Computed values

| formula | symmetry | functional | remark | result | experimental value |
|---|---|---|---|---|---|
| BaCu2S2 | Pnma | DFT (r2SCAN) | - | formation enthalpy -1.1 eV per atom | - |
| LuNi2Pb | #225 | DFT (r2SCAN) | - | crystal density 12.45 g/cm3; energy relative to competing phases 109 meV/atom; cohesive energy per atom 4.37 eV per atom; density of states at the Fermi energy 0.56 per eV per atom | - |
| KC4N3 | #59 | DFT (r2SCAN) | - | atomic volume 18 A^3/atom | - |
| La4O4TeS | #123 | r2SCAN+rVV10 | - | crystal density 6.22 g/cm3; energy relative to competing phases 47 meV/atom; cohesive energy per atom 6.76 eV per atom | - |
| CaIrB | #198 | DFT (r2SCAN) | - | formation enthalpy -0.5 eV per atom | - |
| MoIn5Se2 | #164 | r2SCAN+rVV10 | - | ħω_p (largest principal component) 6.52 eV; plasma frequency anisotropy (ωp,max − ωp,min) 5.89 eV | - |
| Cs2AgGaF6 | #164 | r2SCAN+rVV10 | with a line 98% as strong at 563 cm⁻¹ | Raman shift of the most intense peak 523 1/cm | - |
| Pb2SiO4 | #44 | DFT (r2SCAN) | - | atomic volume 20 A^3/atom | Pb2SiO4 (C2): volume = 16.01 Å³/atom (diffraction) |
| CsYZnSe3 | #63 | hybrid DFT (HSE06) | - | calculated Eg 3.1 eV | band gap = 2.41 eV ((010) face, optical) |
| Y3Ru4Zn7 | #71 | DFT (r2SCAN) | - | Fermi speed 3.60 10⁵ m/s | - |
| HfAs2Se2 | #166 | hybrid DFT (HSE06) | - | calculated Eg 0.0 eV | - |
| K2UZrO6 | Fm-3m | DFT (LDA) | without LO-TO splitting | ω_max(Γ) 854 1/cm | - |